crystal & symmetry & case & expt. & theory & remark & result \\
\hline
yttrium lanthanum aluminum oxide YLaAl2O6 & P-3m1 & - & - & DFT (r2SCAN) & - & heat of formation -3.47 eV per atom \\
Te2As2S & C2/m & (100) plane strained biaxially by +2.4% & - & PET-OMat-S+D3(BJ) (machine-learned potential) & - & atomic volume 25.7 Å³/atom \\
RuPdZn2 & Pmm2 & +1% biaxial strain in the (010) plane & - & DFT-LDA & - & maximum distance from Pd to its first-shell neighbors 2.803 angstrom; ε_⊥ (normal to the (010) plane) -0.906 % \\
ordered Sc0.5In0.5N & P4/mmm & +0.5% uniaxial deformation along [001] & - & DFT (PBEsol) & - & atomic volume 12.1 Å³/atom \\
Cd2PI & P3m1 & - & - & PET-OMAD-S (machine-learned potential) & - & lowest zone-center optical phonon frequency (negative if imaginary) 45.17 cm⁻¹ \\
cadmium telluride & - & - & electron mass = 0.1 m_e (zincblende) & DFT (PBE) & - & electron effective mass 0.06 m0 \\
ordered GeS0.5Te0.5 & Pm & - & - & GLLB-SC & - & hole eff. mass (directional harmonic avg.) 0.495 m0 \\
willemite-II silicon nitride & - & at 10 GPa & Si3N4 (amorphous) at ambient pressure: electronic permittivity = 4.2 & DFT (PBE) & - & lowest zone-center optical phonon frequency (negative if imaginary) 274.7 cm⁻¹; average high-frequency dielectric constant 4.626 \\
copper mercury tin sulfide Cu2HgSnS4 & I-42m & - & - & SevenNet-l3i5 (machine-learned potential) & - & atomic volume 21.9 Å³/atom \\
TiSi2C3 & P3m1 & - & - & DFT (PBE) & - & computed energy band gap 0.94 eV \\
cubic boron phosphide & - & (001) plane strained biaxially by +3% & unstrained BP (zinc blende, F-43m): highest zone-centre phonon = 794 cm⁻¹ (300 K, Raman scattering) & DFT (PBE) & without LO-TO splitting & highest Γ-point phonon frequency 768 cm⁻¹ \\
ordered ZnS0.5Se0.5 & P3m1 & - & - & PBEsol+D3 & - & computed min. direct gap 1.723 eV \\
Bi2Te2Se & R-3m & - & a = 4.28, c = 29.86 Å (tetradymite type, hexagonal axes), density = 8.08 g/cm³ (kawazulite, calculated from X-ray cell) & PBE+D3(BJ) & - & cell parameter a 4.298 angstrom; unit-cell parameter c 29.74 angstrom; ρ_calc 7.874 g cm⁻³; average nearest-neighbor distance ⟨d_NN⟩ 3.058 angstrom; minimum first-shell coordination distance d_min of Se 3.085 angstrom; maximum distance from Se to its first-shell neighbors 3.085 angstrom \\
intermetallic ZrCuInBi & P4/nmm & (001) plane strained biaxially by +1% & - & DFT (PBE) & - & cell parameter a 4.215 angstrom; unit-cell parameter c 9.706 angstrom; ρ_calc 9.219 g cm⁻³; average nearest-neighbor distance ⟨d_NN⟩ 2.900 angstrom; minimum first-shell coordination distance d_min of Bi 2.787 angstrom; maximum distance from Bi to its first-shell neighbors 3.045 angstrom \\
MgZnGe2O6 & R3 & - & - & DFT (PBEsol) & - & computed min. direct gap 2.183 eV \\
K6CO & P-6m2 & - & - & MACE-MPA-0 (machine-learned potential) & - & atomic volume 31.3 Å³/atom \\